DFT results

Formula, Symmetry, System, Method, Atomic volume [A^3/atom], measured
tetragonal MoGeAs, "P4/nmm, tetragonal", -, r2SCAN, 16.2, -
sphalerite-type cadmium telluride, -, -, rMS-RPBEl, 35.8, volume = 34.01 Å³/atom (diffraction)
rhombohedral BaSr2Ga3Sn3H3, "R3, rhombohedral", -, PBEsol, 21.9, -
TiSnS3Se, Pm, at 4 GPa, r²SCAN+D3(BJ), 20.1, -
VPd2, Immm, -2.4% uniaxial strain along [001], HSE12s, 13.9, unstrained VPd2 (Immm): volume = 14.18 Å³/atom (diffraction)
2H-silicon carbide, "P6_3mc, hexagonal", -, GFN1-xTB (tight binding), 11.3, volume = 10.34 Å³/atom (diffraction)
tetragonal V2MoPd, "P4/mmm, tetragonal", -, PBEsol, 14.0, -
orthorhombic TiCuZnIn, "Pmmm, orthorhombic", -, PET-OMAD-S (machine-learned potential), 15.6, -
cubic YNi, "Pm-3m, cubic", -, WC, 18.5, YNi (Pnma): volume = 20.34 Å³/atom (diffraction)
monoclinic Zr5Mo, "C2/m, monoclinic", -1.2% biaxial strain parallel to (001), PET-OMat-S (machine-learned potential), 21.6, -
YAlF6, Fm-3m, -, PBEsol, 15.7, -
orthorhombic TaW2MoP4, "Amm2, orthorhombic", -, r²SCAN+SOC, 14.7, -
rhombohedral Be3Zn2Se5, "R3m, rhombohedral", -, MACE-MPA-0+D3(BJ) (machine-learned potential), 19.3, -
BeCd2HgTe4, I-42m, -, HSE06, 31.5, -
TiAsTe, C2/m, -, LDA, 19.3, "TiAsTe (Immm): volume = 20.00 Å³/atom (153 K, diffraction)"
rhombohedral B4P2AsSb, "R3m, rhombohedral", at a pressure of 3 GPa, PET-MAD-S 1.6 (machine-learned potential), 13.4, -
Al2Te3, I41md, -, r2SCAN, 35.9, -
rhombohedral BaZn3Si, "R3m, rhombohedral", -, HSE06, 23.7, -
HfSn3SSe7, P3m1, -, rVV10, 26.3, -
orthorhombic Hg4Se2STe, "Amm2, orthorhombic", -, r²SCAN+D3(BJ)-ATM, 29.7, -
SnHgS2, P3m1, -, r²SCANh, 28.1, -
trigonal SrLaAu2P2, "P-3m1, trigonal", uniaxial [11-20] strain of -1.2%, r2SCAN, 22.7, -
trigonal HfAlSi, "P3_212, trigonal", -, r2SCAN, 17.2, -
rhombohedral In2Ga3N3As2, "R3m, rhombohedral", -, HSE06, 17.3, -
Pd2NiSi6, P-3m1, -, HSE06, 14.9, -
monoclinic Cu2CdGeSSe3, "Cm, monoclinic", at a pressure of 2 GPa, LDA, 21.1, -
trigonal Ag2TeI6, "P-31m, trigonal", -, HSE06+D3, 37.5, -
orthorhombic CsAuO2, "Cmcm, orthorhombic", -, PBEsol, 24.2, -
monoclinic Fe2AuC, "C2/m, monoclinic", -, PBEsol, 11.2, -
cubic TiIrCdAl, "F-43m, cubic", -, r²SCAN+D3(BJ)-ATM, 15.6, -
orthorhombic TiNbCu4Al2, "Pmm2, orthorhombic", -, SevenNet-l3i5 (machine-learned potential), 14.2, -
rhombohedral Cu2TeBr6, "R-3, rhombohedral", -, PBEsol+D3(BJ), 25.6, -